[r2SCAN] In5P2AsN2 (space group Cm): theoretical band gap = 0.00 eV
[r2SCAN] O3-type sodium chromium disulfide (space group R-3m): theoretical band gap = 1.76 eV
[PBE+D3(BJ)] Cd2HgTe3 (space group I-4m2): theoretical band gap = 0.20 eV
[PBEsol] BiNb2Ge2Sb (space group P4mm), +1.6% biaxial strain in the (100) plane, other dimensions held: theoretical band gap = 0.00 eV
[r2SCAN] Mo2S2SeTe, two-dimensional crystal: theoretical band gap = 1.35 eV
[GW (G0W0 from PBE)] Al5PAs4 (space group R3m): theoretical band gap = 2.03 eV
[LDA] SnReO5 (space group I4mm), at 1.5 GPa: theoretical band gap = 0.00 eV
[HSE06@PBE] AlBN2 (space group Amm2), at 3 GPa: theoretical band gap = 4.47 eV
[HSE06] HfSnS2Se2 (space group P3m1), -0.75% uniaxial strain along [11-20]: theoretical band gap = 1.33 eV
[PBEsol0] Ga3PSb2 (space group P3m1) (remark: doubtful: the step to a band edge, which was taken from another method's bands, may not hold here): theoretical band gap = 0.00 eV
[HSEsol] Rb4Br3Cl (space group Pm-3m): theoretical band gap = 5.38 eV
[PBE] Ba3SrO4 (space group Pm-3m), +4.5% uniaxial strain along [001]: theoretical band gap = 2.12 eV
[LDA] Ag12Sn3Sb (space group Pmm2): theoretical band gap = 0.00 eV
[PW91] H3GaO3 (space group P2_1/c): theoretical band gap = 4.03 eV
[HSE06@PBE] In2GaAlO6 (space group P-6m2): theoretical band gap = 3.50 eV
[PBE+rVV10L] GeSiN2O (space group Cc), +1.5% biaxial strain in the (001) plane: theoretical band gap = 3.58 eV
[r2SCAN] Y2Sc2InGa2N7 (space group Imm2): theoretical band gap = 1.50 eV
[PBE] Ir3Pt (space group Cmmm), +2.4% uniaxial strain along [100], other dimensions held: theoretical band gap = 0.00 eV
[r2SCAN] YB3O6 (space group Ibam), -2.4% biaxial strain in the (100) plane: theoretical band gap = 5.77 eV
[GW (G0W0 from PBE)] SnO2 (stannic oxide) (space group I-42d): theoretical band gap = 4.26 eV [observed: SnO2 (rutile, P42/mnm): band gap 3.7 eV]
[GW (G0W0 from PBE)] B3 calcium telluride: theoretical band gap = 4.44 eV [observed: CaTe (Fm-3m): optical gap 4.1 eV]
[LDA] S (space group P3221): theoretical band gap = 1.78 eV [observed: S (Fddd): band gap 2.6 eV (300 K)]
[HSE03] CaLa4HgSe8 (space group I-4): theoretical band gap = 1.00 eV
[HSE06@PBE] WMoO6 (space group P4/n), +1% biaxial strain in the (001) plane: theoretical band gap = 1.87 eV
[HSE06@PBE] W2TeO9 (space group Cmmm), -2.4% uniaxial strain along [001]: theoretical band gap = 2.34 eV
[revTPSS] W4Mo3N7 (space group P-6m2), P-6m2 order with 14% unlike pairs: theoretical band gap = 0.00 eV
[HSE06@PBE] Sn2BiTaO6 (space group Fm-3m), on the lattice of Pb2BiTaO6: theoretical band gap = 1.38 eV
[PBEsol] Ca2ZrHfO6 (space group Fm-3m), on the lattice of Sr2ZrHfO6: theoretical band gap = 3.45 eV
[LDA] Cr3SnO8 (space group C2/m): theoretical band gap = 0.00 eV
[PBE+D3(BJ)] rhombohedral tungsten disulphide, -1.5% biaxial strain in the (0001) plane: theoretical band gap = 0.95 eV [observed: unstrained WS2 (3R, R3m): optical gap 2.07 eV]
[HSE06] W2Ta2S3Se5 (space group P3m1): theoretical band gap = 0.00 eV
[AM05] Mn2Co2N (space group P4/mmm), -2% biaxial strain in the (110) plane: theoretical band gap = 0.00 eV